First-principles data

| Formula | Space group | Case | measured | Theory | Remark | Result |
|---|---|---|---|---|---|---|
| LaYCuO₄ | Aem2 | - | - | MACE-MPA-0 (machine-learned potential) | - | mean atomic volume 13.3 Å3/atom |
| CoPt₃Ni₄Si₈ | Pm | - | - | LDA | - | density of states N(E) averaged over approximately EF ± 0.4 eV 0.277 states/eV per atom |
| SrTl | Pm-3m | +2.4% biaxial strain in the (001) plane | - | MACE-MPA-0 (machine-learned potential) | without LO-TO splitting | highest phonon wavenumber at q = 0 (without LO–TO splitting) 78 cm-1 |
| BiGaS₂Te | Imm2 | - | - | LDA | - | directionally averaged hole effective mass (harmonic mean) 1.308 m_e |
| Ni₄MnCu₃ | I4/mmm | (001) biaxial strain, ε = +0.5% | - | MACE-MPA-0 (machine-learned potential) | - | strain energy 0.303 meV atom⁻¹; average in-plane stress (tensile positive) 0.818 GPa |
| AuCu3-type ScPd₃ | - | - | - | PBE | - | density of states N(E) averaged over approximately EF ± 0.2 eV 0.640 states/eV per atom; average band velocity magnitude at EF 3.740 10⁵ m/s; Drude ħω_p (rms average over x, y and z) 4.697 eV; bulk resistivity × MFP, directional mean 11.66 10⁻¹⁶ Ω m² |
| ScGa₂B₃N₆ | Cm | - | - | PET-MAD-S 1.6 (machine-learned potential) | without LO-TO splitting | highest phonon wavenumber at q = 0 (without LO–TO splitting) 1067 cm-1 |
| Sn3GeO8 | Pmm2 | - | - | rigid-ion Morse (force field) | - | mean atomic volume 11.3 Å3/atom |
| Ga2AlPAs2 | P3m1 | +1.5% biaxial strain in the (11-20) plane | - | SCAN | - | mean atomic volume 22.4 Å3/atom |
| CoNi3Ge2Si2 | P4mm | -1.6% uniaxial strain along [001] | - | PBE+rVV10L | - | density of states N(E) averaged over approximately EF ± 0.2 eV 0.227 states/eV per atom |
| WSeTe | - | two-dimensional crystal, uniaxial strain of +1.5% parallel to the shortest primitive vector | - | PBEsol | doubtful | EA 3.94 eV |
| In₂Al₃NP₄ | Cm | (010) biaxial strain, ε = -2% | - | GFN1-xTB (tight binding) | - | strain energy 6.573 meV atom⁻¹; average in-plane stress (tensile positive) -2.504 GPa |
| NbZr2CN2 | P3m1 | - | - | PET-OMat-S (machine-learned potential) | - | isotropic shear modulus μ (Hill approximation) 139.0 GPa; VRH Young's modulus 350.5 GPa; stiffness matrix element C11 421.3 GPa; stiffness matrix element C12 142.4 GPa; stiffness matrix element C13 171.0 GPa; stiffness matrix element C33 386.3 GPa |
| bromellite (beryllium oxide) | - | +1% [112̄0] uniaxial strain | unstrained BeO (P63mc): volume = 6.90 Å³/atom (diffraction) | PBEsol | - | mean atomic volume 6.9 Å3/atom |
| Al2TeS | Fmmm | - | - | PET-OMAD-S (machine-learned potential) | - | mean atomic volume 23.6 Å3/atom |
| PtPd₂NiGe₄ | Pm | (001) biaxial strain, ε = -1.5% | - | PBEsol | - | density of states N(E) averaged over approximately EF ± 0.2 eV 0.317 states/eV per atom; strain energy 4.613 meV atom⁻¹; average in-plane stress (tensile positive) -3.324 GPa |